Computed values

formula	symmetry	system	functional	remark	result	expt.
PbSrHf2O6	Pmm2	-	DFT-PBE	-	d_max from Pb to its first coordination shell 2.571 angstrom	-
Bi3GaO6	R3	-	MACE-MPA-0+D3(BJ) (machine-learned potential)	-	ΔEf -1.53 eV per atom	-
perovskite MgGeO3	Pnma	-	HSE06@PBE	-	calculated band gap Eg 4.68 eV	MgGeO3 (Pbca): optical gap = 5.68 eV (polycrystal, 295 K, diffuse reflectance)
Ga5AlN6	Cm	-	GFN1-xTB (tight binding)	-	lowest q = 0 optical phonon frequency ν_opt (minus sign if imaginary) 86.51 1/cm	-
ordered NbS0.75Se1.25	P3m1	-1.5% (0001) biaxial strain	GFN1-xTB (tight binding)	-	cell volume per atom 16.3 A^3/atom	-
TaPb2CGe2	P3m1	under an applied pressure of 0.5 GPa	DFT-PBE	-	cell length a 3.358 angstrom; length of lattice vector c 13.97 angstrom; mass per unit volume 9.159 g cm⁻³; average nearest-neighbor distance 2.507 angstrom; shortest Pb–neighbor distance in the first coordination shell 2.315 angstrom; d_max from Pb to its first coordination shell 3.358 angstrom	-
NbWSe3Te	P3m1	-	optB88-vdW	doubtful: it includes the strain energy of another functional's geometry	ΔEf -0.54 eV per atom	-
ordered Hf0.75Zr0.25S2	I-42m	-	DFT-PBE	-	electron effective mass 0.23 m₀	-
InGa2Al2Sb5	R3m	+2% (0001) biaxial strain	DFT-PBE	-	strain perpendicular to the (0001) plane -0.969 %	-
GeSc2Te4	R-3m	-	DFT-PBE	-	calculated band gap Eg 0.00 eV	-
ordered Sn0.75Ge0.25O2	Cmmm	-	rigid-ion Morse (force field)	-	isotropic shear modulus μ (Hill approximation) 127.5 GPa; VRH-averaged elastic modulus E 322.6 GPa; polycrystalline Poisson's ratio ν (Hill average) 0.265; polycrystalline longitudinal sound velocity 7.645 km/s; aggregate shear-wave velocity VS 4.321 km/s; Debye temperature from elastic constants 637.9 K	-
β-Cr2N	P-31m	-	PW91	-	density of states N(E) averaged over approximately EF ± 0.2 eV 0.997 states/eV per atom	-
NbCoAl2	P4/mmm	+0.75% shear strain between [110] and [001]	DFT-PBEsol	-	average nearest-neighbor distance 2.702 angstrom; shortest Al–neighbor distance in the first coordination shell 2.702 angstrom; d_max from Al to its first coordination shell 2.717 angstrom	-
Cs2AuInBr6	Fm-3m	under an applied pressure of 1.5 GPa	DFT-r2SCAN	-	density of states N(E) averaged over approximately EF ± 0.2 eV 0.123 states/eV per atom	-
CuGaS2	P4/mmm	-	PBE+D3(BJ)	doubtful: it includes the strain energy of another functional's geometry	ΔEf -0.42 eV per atom	-
ZrTiTaN3	P-3m1	P-3m1-type order, 0% pairs of dissimilar atoms	PET-MAD-S 1.6 (machine-learned potential)	-	total energy with respect to the P3m1-ordered phase 10.48 meV/atom	-